First-principles data

We ran PBE+D3(BJ) on diarsenic tritelluride (C2/m, monoclinic) and found that its lattice constant a is 14.07 Å, its lattice constant b is 4.032 Å and its lattice constant c is 9.734 Å. In experiments on it, a = 14.342, b = 4.016, c = 9.89 Å (300 K, powder X-ray diffraction, on the paper's own axes).
When W₃NbS₂Se₆ (P3m1, trigonal) is calculated with LDA, the density of states within about 0.4 eV of the Fermi level is 0.234 states/eV per atom.